## N1 Nb1 (Fm-3m)
optB88-vdW results
mean atomic volume: 11.0 Å³ per atom
measured: volume = 10.52 Å³/atom (diffraction)

## Mg1 O6 Sn5 (P4mm)
HSE06@PBE results
calculated band gap: 0.92 eV

## ordered Ge0.2Si0.8C (Cm)
PBE+D3(BJ) results
direction-averaged hole mass m_h (harmonic mean): 0.467 m_e

## zinc-blende CdS, (111) biaxial strain, ε = +1.5%
TPSS results
electron effective mass: 0.13 m_e
measured: unstrained CdS (wurtzite, P63mc): electron mass = 0.208 m_e

## Mg1 O3 Zn2 (P-3m1), (0001) biaxial strain, ε = +4.5%
PBE+D3(BJ) results
calculated minimum direct energy gap: 1.705 eV
measured: Mg1 O3 Zn2 (alloy, P63mc): band gap = 3.99 eV (film, optical transmission)

## HfGeO4 (Cmmm), +1% biaxial strain in the (001) plane
SevenNet-0 (machine-learned potential) results
mean atomic volume: 11.3 Å³ per atom
measured: unstrained HfGeO4 (I41/a): volume = 10.34 Å³/atom (diffraction)

## Al2PAs (Cm), +1% uniaxial strain along [100], other dimensions held
DFT-PBEsol results
average nearest-neighbor distance: 2.398 angstrom
shortest Al nearest-neighbour distance: 2.375 angstrom
maximum first-shell bond length around aluminum: 2.467 angstrom

## ScAlO3 perovskite (Pnma), under uniaxial strain of -1.5% in the [001] direction
DFT-PBEsol results
remark: doubtful: the differences between the cells may be largely numerical noise or rounding
direction-averaged hole mass m_h (harmonic mean): 1.070 m_e

## Ba1 C1 Na4 S1 (P-6m2)
SevenNet-l3i5 (machine-learned potential) results
C11: 1.56 GPa
C12: 54.35 GPa
C13: 7.25 GPa
C33: 48.85 GPa
C44: -40.56 GPa

## Hf1 Ni1 O3 (R3c)
DFT-PBEsol results
formation energy per atom: -2.42 eV/atom

## Bi1 Sb5 Se9, 2D slab, uniaxial strain ε_yy = +2.4%, y in-plane and ⊥ shortest lattice vector
DFT-PBEsol results
IP: 5.46 eV

## Ag1 As1 Br1 Ni1 (R3m)
DFT-PBE results
calculated band gap: 0.00 eV

## Al2 As3 Bi1 In2 (Pm)
PET-MAD-S 1.6 (machine-learned potential) results
minimum optical phonon frequency ω_min at the Γ point (imaginary modes negative): 44.82 cm-1

## Cd1 Mg1 O6 Sn2 (R3), (0001) biaxial strain, ε = +2%
SevenNet-l3i5 (machine-learned potential) results
E_strained − E_unstrained: 9.519 meV atom⁻¹
mean in-plane stress (negative in compression): 5.927 GPa

## Sn2SSe (Cm)
rev-vdW-DF2 results
formation energy per atom: -0.53 eV/atom

## half-Heusler LiMgP (F-43m)
GW (G0W0@PBE) results
calculated minimum direct energy gap: 3.468 eV

## Bi1 Pt2 (P4/nmm), (100) biaxial strain, ε = +0.5%
DFT-PBE results
mean atomic volume: 20.1 Å³ per atom

## ordered PtS0.5Se1.5 (P3m1), ε = +2.4% along [11-20], all other strain components zero
PBE+D3(BJ) results
remark: doubtful
D(E) averaged from about 0.2 eV below to about 0.2 eV above E_F: 0.206 states/eV per atom

## C6 Si5 Sn1 (P3m1), (0001) biaxial strain, ε = +2.4%
GFN1-xTB (tight binding) results
calculated minimum direct energy gap: 2.654 eV

## Ag1 Cu1 In1 Sn1 (Pm), under uniaxial strain of -1% in the [001] direction
DFT-PBEsol results
cell length a: 5.523 angstrom
unit-cell edge length b: 4.246 angstrom
lattice parameter c: 6.648 angstrom
mass density: 8.629 g/cm³
average nearest-neighbor distance: 2.699 angstrom
shortest Ag nearest-neighbour distance: 2.674 angstrom

## Mo1 S2 Ta1 Te2 (P3m1)
optB88-vdW results
mean atomic volume: 23.3 Å³ per atom

## As1 Ga4 P1 Sb2 (P1), 54% unlike-species pairs, P1 ordering
DFT (LDA) results
E − E(Cm order, 46% unlike pairs): -22.96 meV atom⁻¹

## Au1 Na1 O2 (P-1), same cell size and shape as NaMnO2
PBE+U results
calculated band gap: 1.00 eV

## YSc2N3 (P-3m1), +0.5% biaxial strain in the (0001) plane
LDA (VWN) results
calculated band gap: 0.00 eV